| crystal | space group | case | expt. | method | remark | result |
|---|---|---|---|---|---|---|
| trigonal CdZnTe2 | P3m1 | - | - | PBE+D3(BJ) | - | elastic constant C33 85.04 GPa; elastic constant C44 14.05 GPa; Poisson's ratio (Hill average) 0.351; longitudinal speed of sound in a polycrystal 3.470 km/s; transverse speed of sound in a polycrystal 1.663 km/s; elastic Debye temperature 175.6 K |
| CrSe2 | P-3m1 | - | - | r²SCAN+rVV10 | - | volume 20 Å³ per atom |
| orthorhombic YVO3 | - | started as P21/c | a = 5.593 Å (quoted experimental value, on the paper's own axes) | PBEsol | - | density 5.706 g/cm³; mean distance to the nearest neighbour 2.033 Å; lattice constant a 5.581 Å; lattice constant b 7.530 Å; lattice constant c 5.203 Å; shortest distance from V to another atom 1.981 Å |
| orthorhombic SnPbSi2O8 | Imm2 | - | - | MACE-MPA-0 (machine-learned potential) | without LO-TO splitting | highest zone-center phonon frequency 789 cm⁻¹ |
| tetragonal HfZr3O8 | I-42m | +1% uniaxial strain along [110] | - | PBEsol | - | volume 11 Å³ per atom |
| hexagonal niobium monophosphide (NbP) | P63/mmc | - | - | AM05 | - | density of states within about 0.2 eV of the Fermi level 0.636 states/eV per atom; mean Fermi velocity 3.675 10⁵ m/s |
| trigonal AgIn | P-3m1 | +1% biaxial strain in the (0001) plane | - | PBEsol | - | volume 21 Å³ per atom |
| cubic Na4MoWO8 | F-43m | +2.4% uniaxial strain along [110] | - | optB88-vdW | - | computed band gap 4.4 eV |
| trigonal W2Mo2S7Se | P3m1 | -1.5% biaxial strain in the (0001) plane, other dimensions held | - | PBE+D3(BJ) | - | hole mass (harmonic mean over directions) 0.898 m_e; energy relative to the unstrained cell 7.837 meV/atom; mean in-plane stress, positive in tension -4.641 GPa |
| NiAs-type VP | P63/mmc | - | volume 13.62 Å³/atom (diffraction) | RPBE | doubtful: a missing or small moment may come from starting with too little spin, or none | volume 14 Å³ per atom |
| trigonal MoTiS4 | P-3m1 | - | - | GFN1-xTB (tight binding) | doubtful: it relaxed to a cell whose proportions differ from the given one's by over 8% | computed band gap 0.0 eV |
| VZr | Pm-3m | - | - | PBEsol | not the ground state | bulk modulus 104 GPa |
| rhombohedral NaLiTaNbO6 | R3 | - | - | GLLB-SC | - | mean electron effective mass 1.69 electron masses |
| rhombohedral Al2CS | R3m | - | - | PBEsol | - | volume 15 Å³ per atom |
| tetragonal MgAl2ZrO6 | P4/mmm | - | - | LDA | - | volume 9 Å³ per atom |
| TiMoGe4 | P2/c | on the lattice of TiMoSi4 | - | BLYP | - | density of states within about 0.4 eV of the Fermi level 0.460 states/eV per atom |
| tetragonal SnIn2S2Te2 | I-4m2 | - | - | PET-MAD-S 1.6 (machine-learned potential) | - | lowest optical phonon at the zone centre (negative if imaginary) -139.3 cm⁻¹ |
| cubic manganese disulphide (MnS2) | Pa-3 | - | - | LAK | - | net magnetic moment 1.7 μB per atom |
| MgCdHgSe3 | P3m1 | +1.6% biaxial strain in the (11-20) plane | - | mBJ | - | mean electron effective mass 0.15 electron masses |
| rock-salt TlBr | Fm-3m | - | TlBr (Pm-3m): smallest direct gap 3.05 eV (optical) | PBEsol | - | computed smallest direct gap 1.834 eV |
| Hg2PBr | R3m | -1.5% biaxial strain in the (0001) plane | - | LDA | - | density of states within about 0.2 eV of the Fermi level 0.123 states/eV per atom; energy relative to the unstrained cell 4.840 meV/atom; mean in-plane stress, positive in tension -1.843 GPa |
| hexagonal Ta6AlSnC4 | P-6m2 | - | - | PET-OMAD-S (machine-learned potential) | - | shear modulus (Hill average) 91.69 GPa; Young's modulus (Hill average) 239.5 GPa; elastic constant C11 316.9 GPa; elastic constant C12 115.7 GPa; elastic constant C13 170.4 GPa; elastic constant C33 311.0 GPa |
| tetragonal ZrCrN2 | P4/mmm | on the lattice of ZrTiN2 | - | r2SCAN | - | lowest optical phonon at the zone centre (negative if imaginary) 182.7 cm⁻¹ |
| tetragonal WTiO4 | I-4m2 | -2% biaxial strain in the (001) plane | - | PBE | - | strain normal to the (001) plane 0.907 % |